Calculated properties

[r2SCAN] Y₃Au₄Zn₂ in Imm2, orthorhombic: formation energy = -0.79 eV/atom
[r2SCAN+rVV10] MgPt₇ in Fm3̄m, cubic: formation energy = -0.34 eV/atom [experiment: formation enthalpy -211.2 kJ/mol (powder, 298 K, solution calorimetry in liquid tin)]
[r2SCAN] Nb₃N₂ in Immm, orthorhombic: formation energy = -1.08 eV/atom
[r2SCAN+rVV10] Bi₂Se₂S in Pnma, orthorhombic: formation energy = -0.44 eV/atom
[HSE06] CdBe₃Se₄ in R3m, rhombohedral: formation energy = -0.79 eV/atom
[HSE06] Zn₂GeS₄ in I4̄, tetragonal: formation energy = -0.70 eV/atom
[r2SCAN] RbAu₄In₆ in P6̄m2, hexagonal: formation energy = -0.33 eV/atom
[r2SCAN] ZnNiF6 in R-3: formation energy = -2.05 eV/atom